fluorite-type plumbous fluoride, (111)-plane biaxial strain: +3% by LAK -> volume 18.2 Å³ per atom [experiment: unstrained PbF2 (Fm-3m): volume = 18.02 Å³/atom (diffraction)]
zinc tin nitride (P6̄m2, No. 187) by r2SCAN+D3(BJ) -> volume 14.5 Å³ per atom
cubic calcium titanium trioxide (Pm3̄m, No. 221) by DFT (PBE) (remark: doubtful) -> hole mass (harmonic mean over directions) 1.152 m_e
Sn₃S₄Se₂, 2D sheet, εyy = +1.5%, other strain components zero, y in-plane and ⊥ shortest lattice vector by DFT (PBEsol) -> mean electron mass 0.36 electron masses
MoVS₂Se₂ (P3m1, No. 156) by PBE+D3(BJ) -> volume 18.1 Å³ per atom
δ-NbNi₃, (001)-plane biaxial strain: +1.5% by PET-MAD-S 1.6 (machine-learned potential) -> volume 12.3 Å³ per atom [experiment: unstrained NbNi3 (Pmmn): volume = 12.32 Å³/atom (diffraction)]
Mg₃PAs (Pmm2, No. 25), (001)-plane biaxial strain: +1% by DFT (PBEsol) -> volume 23.1 Å³ per atom
tripotassium orthovanadate (I4̄2m, No. 121) by DFT (PBEsol) -> lattice constant a 5.548 Å, lattice constant c 10.27 Å, density 2.441 g/cm³, mean distance to the nearest neighbour 2.057 Å [experiment: a = 5.93, c = 8.11 Å (β, powder, X-ray diffraction)]
MnFe2Al2O7 (Cc) by r2SCAN meta-GGA -> largest spin moment on one atom 4.520 μB
MnCoSi₂O₆ (C2/c, No. 15) by PBE+U -> net moment 0.00 μB per atom
Mn2CoNi (Pmmm), at 8 GPa by PET-OMat-S (machine-learned potential) -> volume 10.3 Å³ per atom
Mg₃SnS₂Te₂ (P4/mmm, No. 123) by PET-OMat-S (machine-learned potential) -> shear modulus (Hill average) 27.05 GPa, Young's modulus (Hill average) 68.17 GPa, elastic constant C11 95.35 GPa, elastic constant C12 35.20 GPa, elastic constant C13 25.20 GPa, elastic constant C33 71.31 GPa
M'-type yttrium orthotantalate by MACE-MPA-0 (machine-learned potential) -> energy of formation -3.43 eV per atom [experiment: formation enthalpy = -2067 kJ/mol (M' monoclinic, powder, 298 K, oxide melt solution calorimetry with literature oxide enthalpies)]
WSSe, 2D sheet by WC -> calculated band gap 1.69 eV
Pb₂Sn₈Se₅Te₅ (Cm, No. 8), (001)-plane biaxial strain: -2.4% by r2SCAN meta-GGA -> energy relative to the unstrained cell 6.391 meV/atom, mean in-plane stress, positive in tension -1.448 GPa
La2YLuO6 (P3m1), at 6 GPa by HSE06@PBE -> calculated smallest direct gap 5.707 eV
W₂GeSi₃ (Cmmm, No. 65), uniaxially strained by -3% along [100] by SevenNet-0 (machine-learned potential) -> energy relative to the unstrained cell 5.210 meV/atom, uniaxial stress, positive in tension -3.982 GPa
Mg2ZrTiO6 (Amm2) by SevenNet-l3i5 (machine-learned potential) -> volume 14.0 Å³ per atom
Ge₂Sc₂Te₅ (Cm, No. 8) by PET-OMat-S (machine-learned potential) -> energy of formation -0.68 eV per atom
SnCSi₆ (R3m, No. 160), (0001)-plane biaxial strain: +1% by r2SCAN meta-GGA (remark: doubtful) -> density of states within about 0.2 eV of the Fermi level 0.056 states/eV per atom
ε-titanium(II) hydride, (110)-plane biaxial strain: +1% by r2SCAN meta-GGA -> density of states within about 0.2 eV of the Fermi level 0.363 states/eV per atom, mean Fermi velocity 2.457 10⁵ m/s, energy relative to the unstrained cell 0.314 meV/atom, mean in-plane stress, positive in tension 0.331 GPa
W₂CuPt (Pmm2, No. 25) by WC (remark: doubtful: it includes the strain energy of another functional's geometry) -> energy of formation 0.03 eV per atom
GaBN₂ (R3m, No. 160) by mBJ -> hole mass (harmonic mean over directions) 0.665 m_e
CuPt-type InGaP₂ by MS2 -> calculated smallest direct gap 1.097 eV [experiment: band gap = 1.85 eV (CuPt-ordered, 298 K, ordered alloy, smallest gap observed)]
TaNbO₅ (Cmcm, No. 63), pressure: 4 GPa by DFT (PBE) -> volume 18.3 Å³ per atom
W₂ReO₉ (Cmmm, No. 65), uniaxially strained by +0.75% along [100] by DFT (PBE) -> calculated band gap 0.00 eV
PAsO₄ (Pnma, No. 62), (100)-plane biaxial strain: -1% by rev-vdW-DF2 -> volume 12.4 Å³ per atom [experiment: unstrained PAsO4 (Pnma): volume = 12.71 Å³/atom (diffraction)]
TaNb₅N₆ (C2/m, No. 12), (001)-plane biaxial strain: +2% by DFT (PBEsol) -> calculated band gap 0.00 eV
AgI (Fm-3m) by DFT (PBE) -> volume 29.2 Å³ per atom [experiment: AgI (P6mm): volume = 34.45 Å³/atom (diffraction)]
HgAlO₂ (R3̄m, No. 166) by DFT (PBEsol) -> energy of formation -1.86 eV per atom
LuAl₃O₆ (R3, No. 146) by DFT (PBE) -> hole mass (harmonic mean over directions) 2.407 m_e
Ba2TiPbO6 (P4/mmm) by DFT (PBEsol) -> elastic constant C13 85.42 GPa, elastic constant C33 261.1 GPa, elastic constant C44 83.78 GPa, Poisson's ratio (Hill average) 0.252, longitudinal speed of sound in a polycrystal 5.968 km/s, transverse speed of sound in a polycrystal 3.437 km/s